{"formula": "rutile TiO2", "sg": "P42/mnm", "case": "under biaxial strain of -1.5% in the (001) plane", "xc": "GFN1-xTB (tight binding)", "strain energy [meV atom⁻¹]": 3.372, "average of the two in-plane principal stresses (tension taken as positive) [GPa]": -3.990}
{"formula": "h-BN", "sg": "P63/mmc", "xc": "rev-vdW-DF2", "G_VRH [GPa]": 92.93, "Young's modulus (Voigt–Reuss–Hill average) [GPa]": 227.8, "energy difference ΔE with respect to the R3m phase [meV atom⁻¹]": 2.44, "experiment": "Young's modulus 33.73 GPa (α, ceramic, 298 K, hot-pressed, perpendicular to pressing direction); BN (cubic, F-43m): shear modulus 409 GPa"}
{"formula": "tetragonal BiMgBaCl", "sg": "P4/nmm", "case": "at p = 0.5 GPa", "xc": "PBEsol", "a-axis lattice constant [Å]": 5.610, "unit cell dimension c [Å]": 8.833, "density [g cm⁻³]": 4.851, "nearest-neighbor distance averaged over all atoms [Å]": 2.719, "smallest first-neighbour distance of barium [Å]": 3.045, "maximum first-shell bond length around barium [Å]": 3.625}
{"formula": "Mg5ZnS6", "sg": "C2/m", "case": "+1% uniaxial strain along [100]", "xc": "WC", "V/N [Å^3/atom]": 17.6}
{"formula": "tetragonal Cu2CaGeSe4", "sg": "I-4", "xc": "PBEsol", "density [g cm⁻³]": 4.809, "nearest-neighbor distance averaged over all atoms [Å]": 2.458, "a-axis lattice constant [Å]": 5.686, "unit cell dimension c [Å]": 11.87, "average distance from the Ge site to its 4 nearest neighbors [Å]": 2.421}
{"formula": "cubic Mn4N", "sg": "Pm-3m", "xc": "revTPSS", "remark": "doubtful", "density of electronic states g(E) within roughly 0.2 eV on either side of the Fermi level [states/eV per atom]": 0.877, "spin polarization near the Fermi level [%]": 59.31, "maximum local spin moment [μB]": 3.405, "experiment": "ordered moment 0.9 μB (for Mn, face-centre Mn site, antiparallel to corner Mn)"}
{"formula": "orthorhombic MoW2TaSe8", "sg": "Pmm2", "case": "under biaxial strain of -1% in the (010) plane", "xc": "PBE+D3(BJ)", "V/N [Å^3/atom]": 19.8}
{"formula": "Sr3O2Se", "sg": "P-3m1", "xc": "PBEsol", "V/N [Å^3/atom]": 20.6}
{"formula": "hexagonal ordered W0.25Mo0.75Se2", "sg": "P-6m2", "xc": "PBE", "remark": "doubtful: it includes the strain energy of another functional's geometry", "E_f [eV per atom]": -0.63}
{"formula": "TaCrCN", "sg": "Pmm2", "case": "at 4 GPa", "xc": "PBEsol", "remark": "doubtful", "theoretical band-gap energy [eV]": 0.00}
{"formula": "monoclinic Cr2Hg4As3I3", "sg": "Pm", "xc": "LDA", "magnetic moment per atom [μB per atom]": 0.66}
{"formula": "orthorhombic MgCaAsCl", "sg": "Pmm2", "xc": "PBEsol", "remark": "doubtful", "G_VRH [GPa]": 28.19, "Young's modulus (Voigt–Reuss–Hill average) [GPa]": 69.00, "Poisson's ratio (Hill)": 0.224, "longitudinal acoustic velocity (polycrystalline average) [km s⁻¹]": 5.075, "shear sound speed (polycrystalline) [km s⁻¹]": 3.027, "Debye temperature derived from elastic moduli [K]": 347.9}
{"formula": "cubic ordered Sn0.125Si0.875", "sg": "P-43m", "xc": "GW (G0W0 from PBE)", "theoretical band-gap energy [eV]": 0.63}
{"formula": "rocksalt GaAs", "sg": "Fm-3m", "xc": "r²SCAN+D3(BJ)", "V/N [Å^3/atom]": 18.6, "experiment": "GaAs (F-43m): volume 22.59 Å³/atom (diffraction)"}
{"formula": "cubic AlN", "sg": "F-43m", "xc": "PBEsol", "Poisson's ratio (Hill)": 0.251, "Vickers hardness (empirical model) [GPa]": 18.14, "longitudinal acoustic velocity (polycrystalline average) [km s⁻¹]": 10.54, "shear sound speed (polycrystalline) [km s⁻¹]": 6.083, "Debye temperature derived from elastic moduli [K]": 918.8, "experiment": "AlN (P63mc): Poisson's ratio 0.24 (ceramic, substrate material), longitudinal speed of sound 10.4 km/s, transverse speed of sound 6.27 km/s (ceramic, density 3.23 g/cm3); AlN (phase not stated): Knoop hardness 12 GPa (1 kg load); AlN (wurtzite, P63mc): Debye temperature 962 K (for T < 300 K)"}
{"formula": "Mo4SeTe7", "sg": "P3m1", "xc": "rev-vdW-DF2", "remark": "doubtful", "conduction-band effective mass [mₑ]": 0.56}
{"formula": "Al2B2N3P", "sg": "Pmm2", "case": "at 0.5 GPa", "xc": "rev-vdW-DF2", "maximum first-shell bond length around aluminum [Å]": 1.949, "volumetric change [%]": -1.506}
{"formula": "Pb6OTe5", "sg": "C2/m", "xc": "SevenNet-0 (machine-learned potential)", "softest optical mode frequency at q = 0 (negative if unstable) [cm⁻¹]": -122.4}
{"formula": "tetragonal WTiLi2O6", "sg": "P4/m", "xc": "PET-MAD-S 1.6 (machine-learned potential)", "softest optical mode frequency at q = 0 (negative if unstable) [cm⁻¹]": -234.2}
{"formula": "TeMoO6", "case": "freestanding sheet", "xc": "LDA", "remark": "doubtful", "density of electronic states g(E) within roughly 0.2 eV on either side of the Fermi level [states/eV per atom]": 0.172}
{"formula": "NaBiF2Br2", "sg": "P4mm", "case": "+2% biaxial strain in the (001) plane", "xc": "PBE", "remark": "without LO-TO splitting", "highest optical phonon frequency at Γ [cm⁻¹]": 270}
{"formula": "rhombohedral FeV3Zr2", "sg": "R-3m", "xc": "PBE", "density of electronic states g(E) within roughly 0.2 eV on either side of the Fermi level [states/eV per atom]": 0.955}
{"formula": "hexagonal Ni6Si2Ge", "sg": "P-6", "case": "at p = 20 GPa", "xc": "PBE", "V/N [Å^3/atom]": 10.5}
{"formula": "orthorhombic CuCoSi2", "sg": "Pmc21", "case": "under biaxial strain of +1.5% in the (001) plane", "xc": "PBEsol", "maximum first-shell bond length around cobalt [Å]": 2.355, "strain perpendicular to the (001) plane [%]": -1.399}